Calculated properties

V2Ga5 [No. 127] by r2SCAN meta-GGA → G 85 GPa, Young modulus 201 GPa
Zr3Ti4Al13 [No. 123], (113) surface plane by r2SCAN meta-GGA → work function φ 4.2 eV
AgIr(SO4)2 [No. 12] by r2SCAN meta-GGA → magnetic moment 0.0 μB per atom
NiPtSiP2Se [No. 29], (010) surface plane, slab: large by the study of adsorption in HSE06 (starting from r²SCAN+rVV10's structures) → energy of adsorption of NH3 from the Heyd–Scuseria–Ernzerhof (HSE06) functional -1.37 eV
LiAg2SbS4 [No. 82] by HSE06 hybrid DFT → calculated smallest valence-to-conduction band separation at the same k-point 1.85 eV
Fe4ZnGa [No. 12], (001) surface plane, slab: large by the study of adsorption in BEEF-vdW (on RPBE's structures) → BEEF-vdW error estimate for E_ads(H) 0.06 eV, BEEF-vdW error estimate for E_ads(N) 0.35 eV, BEEF-vdW error estimate for the adsorption energy of hydrogen relative to that of nitrogen 0.32 eV
LaBiSe [No. 129] by r²SCAN+rVV10 → atomic volume 29 Å³/atom
Pt15TcS16 [No. 82] by r2SCAN meta-GGA → formation energy from the elements -0.5 eV atom⁻¹
Ti4Mn2CoSn [R-3m], (11-20) surface by r2SCAN meta-GGA → γ_surf 1.6 J/m²
CaSnSe2 [No. 166] by r²SCAN+rVV10 → density 4.91 g cm⁻³, energy above the convex hull of competing phases 73 meV per atom, E_coh 4.11 eV atom⁻¹
BAs [P63mc] by r2SCAN meta-GGA → magnetic moment 0.0 μB per atom
Cd6HfO8 [No. 225] by r2SCAN meta-GGA → formation energy from the elements -1.7 eV atom⁻¹
W2Mo2C3 [No. 31] by r2SCAN meta-GGA → G 197 GPa, Young modulus 497 GPa
KAg2VS4 [No. 121], (100) surface plane by r2SCAN meta-GGA → IP 5.3 eV
Ru2TiSi [No. 225] by r2SCAN meta-GGA → calculated band gap E_g 0.1 eV; vs lab value: band gap = 0.24 eV (polycrystal)
NiTi(BO3)2 [R-3] by r²SCAN+U → formation energy from the elements -2.6 eV atom⁻¹
VO(PO4) [No. 85] by r2SCAN meta-GGA → G 43 GPa, Young modulus 97 GPa
ordered RbCdBr0.5Cl2.5 [No. 26], (100) surface plane by r²SCAN+rVV10 → γ_surf 0.3 J/m²
ScHf11N12S6 [P31m] by r2SCAN meta-GGA → formation energy from the elements -2.0 eV atom⁻¹
ScIr6Cu [No. 225] by r2SCAN meta-GGA → atomic volume 14 Å³/atom
NiPd11Zn4 [No. 111] by r2SCAN meta-GGA → magnetic moment 0.0 μB per atom
Sr2Ca3V3O13 [P-1] by derived from HSE06, and from the study of self-trapping (r²SCAN+rVV10, with the carrier's self-interaction removed) → calculated band gap E_g less the depth of the STH state 1.61 eV
ScTiAl4 [No. 216] by r2SCAN meta-GGA → magnetic moment 0.1 μB per atom
Lu12AuTa3O28 [No. 2] by r²SCANh → magnetic moment 0.0 μB per atom
CsSc2Zr14Ga4Si10Sb2 [Cmmm] by r²SCAN, harmonic → lowest Γ-point optical phonon frequency (r2SCAN, negative if imaginary) 18 cm⁻¹, largest vibrational wavenumber at the Brillouin-zone centre (r2SCAN, LO shift omitted) 377 cm⁻¹, r2SCAN frequency of the softest cell-doubling mode (imaginary shown as negative) 8 cm⁻¹, frequency of the leading phonon instability in r²SCAN (negative, 0 if no mode is unstable) 0 cm⁻¹, maximum phonon frequency (r2SCAN) 395 cm⁻¹, r²SCAN mean phonon frequency 211 cm⁻¹
BaLa2O4 [No. 166], element: O, temperature: 1200, vacancies: 2 by PET-MAD corrected by r²SCAN+U, by classical dynamics → log10 of the O tracer diffusion coefficient (or its upper bound) at 1200 K with 2% O vacancies, from MD with a DFT-corrected potential -7.18 cm²/s, log O-ion conductivity (or upper bound) at 1200 K with 2% O vacancies -1.54 log₁₀ of S/cm, E_a for O diffusion (2% O-site vacancies, DFT-corrected MLIP-MD) 0.94 eV
SnVO4 [No. 15] by r2SCAN meta-GGA → density 4.12 g cm⁻³, energy above the convex hull of competing phases 103 meV per atom, E_coh 5.33 eV atom⁻¹
NiTc2O8 [No. 165] by r²SCAN+U → surface oxygen vacancy formation energy 3.46 eV
AgVWO6 [No. 2] by r2SCAN meta-GGA → r2SCAN-calculated ε_inf 5.26
Cs5Nb12O32 [No. 10] by r2SCAN meta-GGA → average surface energy γ_avg of the Wulff particle 0.31 J/m², fractional area of the dominant set of symmetry-equivalent faces on the Wulff polyhedron 67 %, flatness of the equilibrium crystal shape 3.61, elongation ratio of the Wulff shape 1.06, sphericity of the Wulff shape 0.67, formation energy of a 5-nanometer particle -2.761 eV atom⁻¹
Zn2SiS4 [No. 82] by r2SCAN meta-GGA → formation energy from the elements -0.8 eV atom⁻¹
Ag3As2O7 [P-421m] by r2SCAN meta-GGA → density 5.20 g cm⁻³, energy above the convex hull of competing phases 122 meV per atom, E_coh 3.61 eV atom⁻¹